DFT results

Formula & Space group & Case & measured & Theory & Remark & Result \\
\hline
ErAgTe$_2$ & P$\bar{4}$2$_1$m & - & - & r²SCAN+rVV10 & - & nearest neighbours (Ag–Te) 2.87 Å; nearest neighbours (Er–Te) 3.00 Å \\
Ca$_2$PtN$_2$ & I4/mmm & at 300 K & - & r2SCAN & - & frequency below which heat is carried in 100 nm grains (50%) 80 cm-1; frequency below which heat is carried in 100 nm grains (90%) 226 cm-1 \\
Pb2(CO3)Br2 & P4/mbm & - & - & r2SCAN & - & highest phonon frequency 1565 cm-1; highest longitudinal phonon frequency at gamma 1565 cm-1; mean phonon frequency 336 cm-1; Debye temperature of the mean phonon frequency 645 K; widest phonon gap 312 cm-1; zero point energy 62.5 meV/atom \\
Cu4SiP8 & I41/a & at 300 K & - & r2SCAN & - & median free path (heat carriers) 40 nm; median speed (heat carriers) 3.4 km/s; median lifetime (heat carriers) 12 ps \\
Co$_3$(C$_2$O$_4$)(SeO$_3$)$_2$ & C2/m & at 600 K & - & r²SCAN+U & - & median speed (heat carriers along the best direction) 2.2 km/s; median lifetime (heat carriers along the best direction) 3.1 ps \\
Cu2ZnSiTeS3 & Cm & - & - & r2SCAN & - & refractive indices for light polarised (along b) 2.713; refractive indices for light polarised (at θ = 73° from z and φ = 180° from x) 2.769; refractive indices for light polarised (at θ = 17° from z and φ = 0° from x) 2.846 \\
SnP2Se3S3 & R3 & at 300 K & - & r²SCAN+rVV10 & - & frequency below which heat is carried (50%) 32 cm-1; frequency below which heat is carried (90%) 61 cm-1 \\
BaAg2SiSe2S2 & C2 & - & - & r²SCAN+rVV10 & - & isochoric specific heat at 298 K 0.305 J/(g K) \\
Mg$_3$Si$_9$B$_{36}$C & R3m & - & - & r2SCAN & - & rms displacement at 298 K (Mg, c) 0.204 Å; rms displacement at 298 K (Mg, perpendicular to c) 0.141 Å; rms displacement at 298 K (Si, c) 0.060 Å; rms displacement at 298 K (Si, perpendicular to c) 0.060 Å; rms displacement at 298 K (B, c) 0.061 Å; rms displacement at 298 K (B, perpendicular to c) 0.060 Å \\
trinickel phosphide (Ni$_3$P) & Cmcm & - & - & r2SCAN & - & rms displacement along one axis at 0 K (Ni) 0.041 Å; rms displacement along one axis at 0 K (P) 0.043 Å \\
Sc2TeSe2 & Immm & - & - & HSE06 & - & electronic permittivity 8.68; refractive index 2.95; birefringence 0.283; reflectance below the gap 0.243; electronic polarisability 22.8 Å³ per formula unit \\
TeS & P1 & - & - & r²SCAN and r²SCAN+rVV10 & signs depend on the cell's orientation & Pockels coefficient (r31) -3.63 pm/V; Pockels coefficient (r63) -3.61 pm/V; Pockels coefficient (r13) 3.11 pm/V; Pockels coefficient (r23) -3.08 pm/V; Pockels coefficient (r43) 2.41 pm/V; Pockels coefficient (r41) -1.69 pm/V \\
ordered CuGaTe$_{0.5}$S$_{1.5}$ & C2 & hole carriers & - & HSE06 with spin–orbit coupling & - & Seebeck coefficient at 300 K (doping 1e+18 per cm³) 492 μV/K; Seebeck coefficient at 300 K (doping 1e+19 per cm³) 303 μV/K; Seebeck coefficient at 300 K (doping 1e+20 per cm³) 152 μV/K; Seebeck coefficient at 300 K (doping 1e+21 per cm³) 74 μV/K \\
BiGaSeO$_6$ & P$\bar{3}$1c & - & - & r2SCAN & - & energy above hull 58 meV/atom; cohesive energy 3.98 eV/atom; density 6.96 g/cm³; formation energy with spin-orbit coupling -1.171 eV/atom \\
SrSc$_2$F$_8$ & C2/m & - & - & r2SCAN & - & rms displacement at 298 K (Sr, a) 0.094 Å; rms displacement at 298 K (Sr, b) 0.083 Å; rms displacement at 298 K (Sr, c) 0.098 Å; rms displacement at 298 K (Sc, a) 0.071 Å; rms displacement at 298 K (Sc, b) 0.073 Å; rms displacement at 298 K (Sc, c) 0.068 Å \\
ordered BaHf$_{0.25}$Ti$_{0.75}$O$_3$ & I4mm & electrons as charge carriers & - & r²SCAN with spin–orbit coupling & - & highest power factor over relaxation time (with a coefficient of at least 100 microvolt per K, 300 K) 8.4 ×10¹⁰ W/(m K² s) \\
Gd3Al5O12 & Ia-3d & O 1s core level, reference: IrO2, in space group 136 & - & r2SCAN & - & binding energy from the valence band top 528.05 eV; binding energy shift -1.95 eV; initial state part of the shift -4.14 eV; screening part of the shift 2.19 eV \\
barium cadmium pyrophosphate (BaCdP$_2$O$_7$) & P$\bar{1}$ & hole carriers & - & r²SCAN with spin–orbit coupling & The holes are so heavy that they may hop rather than move in bands, which the calculation assumes & Seebeck coefficient at 300 K (doping 1e+18 per cm³) 737 μV/K; Seebeck coefficient at 300 K (doping 1e+19 per cm³) 538 μV/K; Seebeck coefficient at 300 K (doping 1e+20 per cm³) 341 μV/K; Seebeck coefficient at 300 K (doping 1e+21 per cm³) 149 μV/K \\
alpha-NaFeO2-type SrHfN$_2$ & - & hole carriers & - & r²SCAN with spin–orbit coupling & The undoped crystal's own electrons and holes change the coefficient by 10 μV/K or more up to 10¹⁸ per cm³ at 600 K and up to 10¹⁹ at 900 K, and the second set's often at heavier doping and lower temperature too. Those values, of which some even have their sign reversed, hang on the gap, and on giving electrons and holes the same relaxation time. r2SCAN usually makes a gap too narrow. HSE06 gives these bands a gap of 1.13 eV & Seebeck coefficient at 900 K (doping 1e+18 per cm³) -102 μV/K; Seebeck coefficient at 900 K (doping 1e+19 per cm³) 355 μV/K; Seebeck coefficient at 900 K (doping 1e+20 per cm³) 273 μV/K; Seebeck coefficient at 900 K (doping 1e+21 per cm³) 148 μV/K \\
Na2TiCl4 & Pbam & - & - & r²SCAN+U & - & magnetic moment 0.0 μB per atom \\
NiAs-type RhBi & - & - & - & PBEsol with spin–orbit coupling & - & plasma energy 5.7 eV; root mean square Fermi speed 0.61 ×10⁶ m/s; states of both spins at Fermi level 0.68 per eV per atom; electron phonon coupling lambda 0.90; transport electron phonon coupling 0.91; phonon energy below which half of the transport coupling lies 7.5 meV \\
Sr$_2$IrPt$_3$Al$_4$ & P$\bar{4}$m2 & - & - & PBEsol with spin–orbit coupling & - & plasma energy 3.7 eV; root mean square Fermi speed 0.46 ×10⁶ m/s; coupling weighted logarithmic mean phonon energy 13 meV; coupling weighted root mean square phonon energy 20 meV; lambda times mean square phonon energy 130 meV²; phonon energy below which half of lambda lies 11 meV \\
1T-tin disulfide & - & at 300 K & SnS2 (P-3m1): thermal conductivity = 3.45 W/(m K) (nanostructure, 16 nm, in the basal plane, 295 K, microfabricated thermoelectric measurement platform) & r²SCAN+rVV10 & - & lattice thermal conductivity 12 W/(m K); isotopically pure lattice thermal conductivity 12 W/(m K); lattice thermal conductivity in 100 nm grains 6.5 W/(m K); lattice thermal diffusivity 7.1 mm²/s; isochoric heat capacity 1.63 MJ/(m³ K); heat capacity weighted anharmonic linewidth percent of frequency 1.9 \\
Ca6GeO8 & Fm-3m & at 300 K & - & r2SCAN & - & lattice thermal conductivity 8.7 W/(m K); isotopically pure lattice thermal conductivity 8.8 W/(m K); lattice thermal conductivity in 100 nm grains 5.3 W/(m K); lattice thermal diffusivity 3.6 mm²/s; isochoric heat capacity 2.43 MJ/(m³ K); heat capacity weighted anharmonic linewidth percent of frequency 1.9 \\